Calculated properties

Mg4TeSe3 (space group R-3m) was studied in HSE06 hybrid DFT, where its theoretical band gap equals 1.15 eV.
O₅Sc₂Sr₂ (space group No. 46) was studied in GW (G0W0 from r2SCAN), where its theoretical band gap equals 5.30 eV.
Within HSE06 hybrid DFT, ilmenite-type CuO₃V (space group No. 148) is found to have a theoretical band gap of 1.45 eV.
ordered CaTe₀.₂S₀.₈ (space group No. 139) was studied in HSE06 hybrid DFT, where its theoretical band gap equals 2.64 eV.
3R-copper gallium oxide was studied in r2SCAN+U+rVV10, where its theoretical band gap equals 1.63 eV. When it is measured, the band gap is 2.55 eV (powder, optical absorption).
Within r2SCAN+rVV10, 2H-MoSe2 (space group P63/mmc) is found to have a theoretical band gap of 0.98 eV. Measurements on it find a band gap of 1.06 eV (single crystal, indirect, photocurrent spectroscopy).
Gd₂O₄Sr (space group No. 62) was studied in HSE06 hybrid DFT, where its theoretical band gap equals 5.10 eV.
Within HSE06 hybrid DFT, BaBiF₅ (space group No. 15) is found to have a theoretical band gap of 5.90 eV.
Within rev-vdW-DF2, S2N2 (space group P21/c) is found to have a theoretical band gap of 2.59 eV.
As₂Hg (space group No. 98) was studied in r2SCAN meta-GGA, where its theoretical band gap equals 0.00 eV.
BNa₂O₃Rb (space group No. 59) was studied in HSE06 hybrid DFT, where its theoretical band gap equals 4.85 eV.
LiO₆V₃ (space group No. 146) was studied in HSE06 hybrid DFT, where its theoretical band gap equals 1.19 eV.